Simulation summary

SiSSe in Cmmm by r2SCAN-L → computed E_gap 2.28 eV
Sr2Bi2O7 in Imma, -0.5% isotropic strain within the (010) plane by M08-SO → computed E_gap 4.07 eV
In3Al2P3As2 in Imm2, +2% biaxial strain in the (001) plane by HSE06 → computed E_gap 1.55 eV
SrRuIrAs2 in I-4m2 by rev-vdW-DF2 → computed E_gap 0.00 eV
Sr4PtPd in C2/m by HSE06 → computed E_gap 0.00 eV
Hf3WO8 in Immm, keeping the Ir3WO8 lattice by HSE06 (remark: doubtful) → computed E_gap 0.57 eV
In5P3As2 in C2 by HSE06 → computed E_gap 0.96 eV; vs experiment: In5P3As2 (alloy, F-43m): band gap 0.93 eV (film, 4 K, photoluminescence)
Ca2MnAg3Ge4 in C222 by PBEsol+DMFT → computed E_gap 0.00 eV
half-Heusler ScPtBi by revM06 → computed E_gap 0.37 eV
LaYTa2O8 in P2, +2.4% biaxial strain in the (001) plane by HSE06 → computed E_gap 5.59 eV
O in P3221 by HSE06+D3 → computed E_gap 6.60 eV
Dy2ScInO in P4/mmm by HSE06 → computed E_gap 0.00 eV
In3Ga3SeS2Te3 in P1 by LDA → computed E_gap 0.22 eV
Ba2ZrPbO6 in Fm-3m, uniaxial [111] strain of +1% by HSE06 → computed E_gap 3.79 eV
SrCaAl in P4/nmm by HSE06 → computed E_gap 0.00 eV
rock-salt barium selenide by GW (G0W0 from PBEsol) → computed E_gap 3.08 eV; vs experiment: band gap 3.7 eV
Na2PbSnCl6 in R3, -3% [0001] uniaxial strain, lateral dimensions fixed by HSE06 → computed E_gap 4.31 eV
Mg3Al3Sb3SO2 in Cm by HSE06 (remark: doubtful: the cell's symmetry or starting geometry may have kept it from a lower structure) → computed E_gap 0.00 eV
YSbOS2 in P4/nmm, keeping the BiSbOS2 lattice by HSE06+D3(BJ) → computed E_gap 0.24 eV
HgZnO2 in I-42d, on the lattice of CdZnO2 by LDA → computed E_gap 0.00 eV
SrN6 in Fddd by HSE06 → computed E_gap 5.00 eV
W2TaMo3 in P4mm by HSE06 → computed E_gap 0.00 eV
CdY2SiO6 in R-3 by evGW0@PBEsol → computed E_gap 5.33 eV
In4GaPAs4 in Imm2, uniaxial [010] strain of -0.8% by HISS → computed E_gap 1.09 eV